DFT results

According to DFT (PBEsol), Al$_2$Ga$_2$InSb$_5$ in I$\bar{4}$m2 (remark: without LO-TO splitting) has a maximum zone-center phonon frequency (no LO-TO splitting) of 328 cm-1.

At the hybrid DFT (HSE06) level, GaCu$_5$ in Cmmm ((001) biaxial strain, ε$_∥$ = +2%, ε$_⊥$ = 0) (remark: without LO-TO splitting) shows a maximum zone-center phonon frequency (no LO-TO splitting) of 202 cm-1.

At the PET-OMat-S (machine-learned potential) level, Cd$_2$B in P$\bar{3}$m1 shows a formation energy from the elements of 0.27 eV per atom.

According to PET-OMAD-S (machine-learned potential), AlGaN$_2$ in P3m1 has an elastic tensor component C$_{44}$ of 90.11 GPa, a Poisson's ratio (Voigt–Reuss–Hill average) of 0.265, a theoretical Vickers hardness (H$_v$, empirical model) of 15.95 GPa, a v$_L$ (polycrystal) of 8.352 km/s, a transverse sound velocity v$_t$ of the polycrystalline aggregate of 4.722 km/s and a θ$_D$ from the mean sound velocity of 704.6 K.

At the optB88-vdW level, TiTa$_2$HfN$_2$ in Pm shows a density of electronic states g(E) within roughly 0.2 eV on either side of the Fermi level of 0.343 states/eV per atom.

At the PET-OMAD-S (machine-learned potential) level, Cs4I3F in Pm-3m shows a VRH shear modulus G of 5.16 GPa, a VRH-averaged elastic modulus E of 13.41 GPa, a highest Γ-point phonon frequency of the simulation cell of 79.87 cm-1, a Poisson's ratio (Voigt–Reuss–Hill average) of 0.299, a v$_L$ (polycrystal) of 2.179 km/s and a transverse sound velocity v$_t$ of the polycrystalline aggregate of 1.166 km/s.

At the SCAN0 level, GaSb$_2$BP$_4$ in Pm shows a calculated minimum direct band gap of 2.269 eV.

According to DFT (PBEsol), CaSr$_2$BaSe$_4$ in P2/m ([100] axis strained uniaxially by -3%) has a calculated minimum direct band gap of 1.780 eV.

At the BEEF-vdW level, FeCo2Ga4 in I4/mmm shows a density of electronic states g(E) within roughly 0.4 eV on either side of the Fermi level of 0.602 states/eV per atom and a maximum site-projected spin moment of 0.000 μB.

At the hybrid DFT (HSE06) level, HfRhCuZn in I-4m2 shows a density of electronic states g(E) within roughly 0.2 eV on either side of the Fermi level of 0.239 states/eV per atom, a ⟨v$_F$⟩ of 3.680 10⁵ m/s, a VRH shear modulus G of 42.65 GPa, a VRH-averaged elastic modulus E of 117.3 GPa, an elastic tensor component C$_{11}$ of 168.9 GPa and an elastic tensor component C$_{12}$ of 149.0 GPa.

At the DFT (r2SCAN) level, In3GaN4 in P-43m shows a formation energy from the elements of -0.19 eV per atom.

At the DFT (PBEsol) level, PbIn$_2$CdAs$_4$ in I$\bar{4}$2m shows a compression modulus of 52 GPa.

According to DFT (PBEsol), zincblende cupric oxide (under uniaxial strain of +2.4% in the [110] direction, other dimensions fixed) has a calculated bandgap energy of 0.00 eV.

According to DFT (PBEsol), TiZrBa$_2$O$_6$ in Fm$\bar{3}$m ([111] axis strained uniaxially by -1.5%) has an ε(0) of 101.3.

According to WC, TiAuIn2 in P4/mmm (-2.4% uniaxial strain along [001]) has a calculated bandgap energy of 0.00 eV.

At the PET-OMat-S (machine-learned potential) level, AlScO3 in P21/m shows a volume per atom of 11.1 Å³ per atom. Measurements on AlScO3 (Pnma) find a volume of 9.30 Å³/atom (293 K, diffraction).

According to DFT (PBEsol), CoTi$_2$ in I4/mcm (cell parameters taken from Zr$_2$Co) has a lowest zone-center optical phonon frequency (negative if imaginary) of -65.23 cm-1.

According to hybrid DFT (HSE06), SnGa$_2$Ni$_2$ in P$\bar{3}$m1 (ε$_{biax}$ = -4.5% in the (0001) plane) has a volume per atom of 14.4 Å³ per atom.

At the DFT (r2SCAN) level, Zn$_3$HgS$_4$ in R3m (remark: doubtful) shows an average high-frequency dielectric constant of 6.176 and a directionally averaged long-wavelength refractive index of 2.485.

At the SCAN level, aluminum arsenate in F$\bar{4}$3m shows an electron band mass of 0.52 m_e.

According to DFT (r2SCAN), ZnMoO4 in P2/c has a formation energy from the elements of -1.98 eV per atom. Experimentally, ZnMoO4 (P-1) has a formation enthalpy of -1139.7 kJ/mol.

At the hybrid DFT (HSE06) level, Nb2Au3 in Immm shows a density of electronic states g(E) within roughly 0.2 eV on either side of the Fermi level of 0.536 states/eV per atom.

According to DFT (LDA), fluorite-type nickel disilicide (ε$_{biax}$ = +1.5% in the (110) plane) (remark: without LO-TO splitting) has a maximum zone-center phonon frequency (no LO-TO splitting) of 346 cm-1.

At the r2SCAN+SOC level, TiMo2Ru in I4/mmm shows a volume per atom of 15.1 Å³ per atom.